Q: What does PBE+D3(BJ) give for PbZrN2 (No. 156) (remark: doubtful)?
A: The relative permittivity ε_r (electronic contribution, averaged over directions) is 7.765 and the isotropically averaged refractive index n(λ → ∞) is 2.787.

Q: What does PBE+D3(BJ) give for ordered In0.25Ga0.75S (No. 156) (remark: doubtful)?
A: The relative permittivity ε_r (electronic contribution, averaged over directions) is 6.795 and the isotropically averaged refractive index n(λ → ∞) is 2.607.

Task: estimate the PBE result for wurtzite CdS (under an applied pressure of 2 GPa) (remark: doubtful).
Answer: relative permittivity ε_r (electronic contribution, averaged over directions) 6.092 and isotropically averaged refractive index n(λ → ∞) 2.468
Measurements on CdS (P63mc) at ambient pressure find a refractive index of 2.5 (average index). Measurements on CdS (wurtzite, P63mc) at ambient pressure find an electronic permittivity of 5.2 (averaged).

Q: What does r2SCAN give for 4H-SiC ([1-100] axis strained by +2.4%, remaining dimensions unchanged)?
A: The relative permittivity ε_r (electronic contribution, averaged over directions) is 6.687.
In the lab, unstrained SiC (4H, P63mc) shows an electronic permittivity of 6.56 (in the basal plane).

Task: estimate the PBEsol result for LiHS (No. 26) (uniaxial [010] strain of -3%).
Answer: relative permittivity ε_r (electronic contribution, averaged over directions) 3.342 and isotropically averaged refractive index n(λ → ∞) 1.828

Q: What does PBE+D3(BJ) give for Bi2Te2ClI (No. 156) (remark: doubtful)?
A: The relative permittivity ε_r (electronic contribution, averaged over directions) is 10.90 and the isotropically averaged refractive index n(λ → ∞) is 3.301.

Q: What does PBEsol give for vacancy-ordered double perovskite Rb2SnCl6 (uniaxial [110] strain of +3%)?
A: The relative permittivity ε_r (electronic contribution, averaged over directions) is 2.929 and the isotropically averaged refractive index n(λ → ∞) is 1.711.
When unstrained Rb2SnCl6 (Fm-3m) is measured, the refractive index is 1.665 (powder, at 589 nm, grain immersion in white light).

Task: estimate the PBEsol result for MgCd2ZnSe4 (No. 38) (uniaxial [100] strain of -1.2%) (remark: doubtful).
Answer: relative permittivity ε_r (electronic contribution, averaged over directions) 6.972 and isotropically averaged refractive index n(λ → ∞) 2.640

Q: What does LDA give for ordered Al0.75In0.25N (No. 221)?
A: The relative permittivity ε_r (electronic contribution, averaged over directions) is 6.128.

Q: What does LDA give for InP (remark: doubtful)?
A: The relative permittivity ε_r (electronic contribution, averaged over directions) is 12.49 and the isotropically averaged refractive index n(λ → ∞) is 3.534.
Experiment gives it an electronic permittivity of 9.6 (table mostly at 300 K) and a refractive index of 3.4 (zincblende, 300 K).

Task: estimate the PBE result for GaAl2As3 (No. 119) (biaxially strained by -1% in the (001) plane) (remark: doubtful).
Answer: relative permittivity ε_r (electronic contribution, averaged over directions) 10.96

Task: estimate the PBEsol+U result for TiO2 (No. 62).
Answer: relative permittivity ε_r (electronic contribution, averaged over directions) 4.075 and isotropically averaged refractive index n(λ → ∞) 2.019
In experiments on TiO2 (phase not stated), the refractive index is 2.584 (single crystal). In experiments on TiO2 (rutile, P42/mnm), the electronic permittivity is 7.37 (weighted mean over directions).

Q: What does PBEsol give for trigonal K3NaSe2O8 ([1-100] axis strained by +3%, remaining dimensions unchanged)?
A: The relative permittivity ε_r (electronic contribution, averaged over directions) is 2.520 and the isotropically averaged refractive index n(λ → ∞) is 1.587.

Q: What does LDA give for wurtzite AlN (P63mc) (on the lattice of GaN)?
A: The relative permittivity ε_r (electronic contribution, averaged over directions) is 4.714, the isotropically averaged refractive index n(λ → ∞) is 2.171 and the extraordinary minus ordinary refractive index is 0.057.
As measured, unstrained AlN (P63mc) has an electronic permittivity of 4.6 and a refractive index of 2.15 (infrared).

Q: What does PBEsol give for InGaAlP3 (P3m1) (remark: doubtful)?
A: The relative permittivity ε_r (electronic contribution, averaged over directions) is 10.05 and the isotropically averaged refractive index n(λ → ∞) is 3.170.

Q: What does PBE+D3(BJ) give for TaCl5 (No. 14)?
A: The relative permittivity ε_r (electronic contribution, averaged over directions) is 3.161 and the isotropically averaged refractive index n(λ → ∞) is 1.778.

Q: What does PBEsol give for LiInS2 (No. 156) (remark: doubtful)?
A: The relative permittivity ε_r (electronic contribution, averaged over directions) is 5.463.

Task: estimate the PBE+D3(BJ) result for CsCl-type KBr.
Answer: relative permittivity ε_r (electronic contribution, averaged over directions) 2.909, isotropically averaged refractive index n(λ → ∞) 1.705 and extraordinary minus ordinary refractive index 0.000
Experiment gives KBr (Fm-3m) a refractive index of 1.54 (at 1550 nm). Experiment gives KBr (NaCl structure, Fm-3m) an electronic permittivity of 2.33 (square of refractive index).

Q: What does PBE give for ordered Sc0.5In0.5N (No. 156) (biaxially strained by +2.4% in the (0001) plane) (remark: doubtful)?
A: The relative permittivity ε_r (electronic contribution, averaged over directions) is 7.230 and the isotropically averaged refractive index n(λ → ∞) is 2.689.

Task: estimate the PBEsol result for SrHfS3 (Pm-3m) (remark: doubtful).
Answer: relative permittivity ε_r (electronic contribution, averaged over directions) 10.22 and isotropically averaged refractive index n(λ → ∞) 3.196

Q: What does r2SCAN give for MgZn2O3 (P-3m1) (at 6 GPa)?
A: The relative permittivity ε_r (electronic contribution, averaged over directions) is 4.068.

Q: What does PBE+D3(BJ) give for In2SbI (No. 186) (biaxially strained by +2% in the (0001) plane, cell otherwise fixed) (remark: doubtful)?
A: The relative permittivity ε_r (electronic contribution, averaged over directions) is 11.81 and the isotropically averaged refractive index n(λ → ∞) is 3.436.

Task: estimate the PBE result for YGaN2 (No. 156) (biaxially strained by -2.4% in the (0001) plane).
Answer: relative permittivity ε_r (electronic contribution, averaged over directions) 7.071

Task: estimate the PBE result for α-Li3N (remark: doubtful).
Answer: relative permittivity ε_r (electronic contribution, averaged over directions) 5.874 and isotropically averaged refractive index n(λ → ∞) 2.424
Experiment gives it a refractive index of 2.12 (at 589 nm, only one index listed).